{"compound": "tetragonal U2Pt2In(100)", "space_group": "P4/mbm", "system": "7.7 Å thick", "method": "DFT-PBEsol", "remark": "not the ground state", "magnetic moment [Bohr magnetons per atom]": 0.95}
{"compound": "PuGe3", "space_group": "Pm-3m", "system": "(111) surface, 4.8 Å film", "method": "PBEsol+D3(BJ)", "remark": "not the ground state", "magnetic moment [Bohr magnetons per atom]": 1.40}
{"compound": "cubic Rb2NaNiF6(110)", "space_group": "Fm-3m", "system": "11.8 Å thick", "method": "r2SCAN+rVV10", "magnetic moment [Bohr magnetons per atom]": 0.17}
{"compound": "monoclinic Cr2Ga2Se3S3", "space_group": "Cm", "method": "DFT-HSE06", "magnetic moment [Bohr magnetons per atom]": 0.60}
{"compound": "monoclinic MnAuO3(100)", "space_group": "P2_1/m", "system": "17.8 Å thick", "method": "DFT-PBEsol", "remark": "not the ground state", "magnetic moment [Bohr magnetons per atom]": 0.70}
{"compound": "VMnAl2", "space_group": "F-43m", "system": "(110) surface, 4.1 Å film", "method": "DFT (LDA)", "remark": "doubtful", "magnetic moment [Bohr magnetons per atom]": 0.51}
{"compound": "hexagonal MnSn", "space_group": "P6/mmm", "method": "HISS", "magnetic moment [Bohr magnetons per atom]": 1.87}
{"compound": "TbHO2", "space_group": "P21/m", "system": "(010) surface, 7.3 Å film", "method": "DFT-PBEsol", "magnetic moment [Bohr magnetons per atom]": 1.50}
{"compound": "tetragonal USbTe", "space_group": "P4/nmm", "observed": "saturation moment per atom 0.6433 μB (2 K, vibrating-sample magnetometry)", "method": "HSE03", "magnetic moment [Bohr magnetons per atom]": 0.90}
{"compound": "FeAg4Pd2Cu2", "space_group": "Cm", "method": "DFT-r2SCAN", "magnetic moment [Bohr magnetons per atom]": 0.41}
{"compound": "orthorhombic WCo5Pt6(010)", "space_group": "Cmmm", "system": "5.7 Å thick", "method": "DFT-PBEsol", "magnetic moment [Bohr magnetons per atom]": 0.79}
{"compound": "triclinic Cu2SnSiF12", "space_group": "P-1", "method": "DFT-r2SCAN", "remark": "doubtful: two programs disagree under PBEsol", "magnetic moment [Bohr magnetons per atom]": 0.12}
{"compound": "zircon-type LuCrO4", "method": "DFT-r2SCAN", "magnetic moment [Bohr magnetons per atom]": 0.17}
{"compound": "CeSb", "space_group": "Fm-3m", "observed": "saturation moment per atom 1 μB (field-aligned paramagnetic phase above the 1/3 plateau, single crystal, SQUID magnetometry)", "method": "DFT-HSE06", "magnetic moment [Bohr magnetons per atom]": 0.50}
{"compound": "tetragonal NiCo4", "space_group": "I4/mmm", "method": "DFT-r2SCAN", "magnetic moment [Bohr magnetons per atom]": 1.59}
{"compound": "monoclinic Ru2Ir3Co2(001)", "space_group": "C2/m", "system": "15.6 Å thick", "method": "DFT-HSE06", "magnetic moment [Bohr magnetons per atom]": 0.78}
{"compound": "VSnS4", "space_group": "P2/c", "method": "DFT (LDA)", "magnetic moment [Bohr magnetons per atom]": 0.15}
{"compound": "η-Mn3N2(110)", "space_group": "I4/mmm", "system": "4.0 Å thick", "method": "DFT-HSE06", "remark": "not the ground state", "magnetic moment [Bohr magnetons per atom]": 2.60}
{"compound": "NbV2Ga2", "system": "(001)-cut slab, ~10 Å thick ({110} of the parent tetragonal lattice)", "method": "DFT (LDA)", "magnetic moment [Bohr magnetons per atom]": 0.18}
{"compound": "MnAgAl2", "space_group": "P4/mmm", "method": "DFT-r2SCAN", "magnetic moment [Bohr magnetons per atom]": 0.72}
{"compound": "monoclinic CrAs2(100)", "space_group": "C2/m", "system": "7.6 Å thick", "method": "DFT (LDA)", "magnetic moment [Bohr magnetons per atom]": 0.34}
{"compound": "CoPd8", "space_group": "I4/mmm", "method": "DFT-r2SCAN", "magnetic moment [Bohr magnetons per atom]": 0.57}
{"compound": "tetragonal Fe2IrAl3(110)", "space_group": "P4/mmm", "system": "4.1 Å thick", "method": "PBEsol+SOC", "magnetic moment [Bohr magnetons per atom]": 0.72}
{"compound": "Co3Ni2Al5", "system": "(101)-cut slab, ~11 Å thick ({510} of the parent cubic lattice), outermost Al replaced by Si", "method": "DFT-PBEsol", "magnetic moment [Bohr magnetons per atom]": 0.10}
{"compound": "orthorhombic CoVO4(100)", "space_group": "Cmcm", "system": "8.1 Å thick", "method": "DFT-PBEsol", "remark": "doubtful", "magnetic moment [Bohr magnetons per atom]": 0.19}
{"compound": "monoclinic La2FeCoGe4", "space_group": "Pm", "method": "DFT-PBEsol", "magnetic moment [Bohr magnetons per atom]": 0.14}
{"compound": "tetragonal Pt3PdNi4(110)", "space_group": "P4mm", "system": "3.8 Å thick", "method": "DFT-PBEsol", "magnetic moment [Bohr magnetons per atom]": 0.55}
{"compound": "monoclinic CoCu2Al", "space_group": "C2/m", "method": "r2SCAN+rVV10", "magnetic moment [Bohr magnetons per atom]": 0.25}
{"compound": "CrIr5", "system": "(10-10)-cut slab, film thickness ca. 12 Å, Miller–Bravais indices {11-20} in the hexagonal parent, Ni substitution at the outermost Ir positions", "method": "DFT-PBEsol", "magnetic moment [Bohr magnetons per atom]": 0.10}
{"compound": "orthorhombic MnCo5Ga6(001)", "space_group": "Immm", "system": "6.0 Å thick", "method": "r2SCAN+rVV10", "remark": "doubtful", "magnetic moment [Bohr magnetons per atom]": 0.69}
{"compound": "trigonal Rb2NaMnH6", "space_group": "P-3m1", "method": "revTPSS", "magnetic moment [Bohr magnetons per atom]": 0.20}
{"compound": "Eu2Zn4Si3Ge", "space_group": "Amm2", "method": "BLYP+U+SOC", "magnetic moment [Bohr magnetons per atom]": 1.39}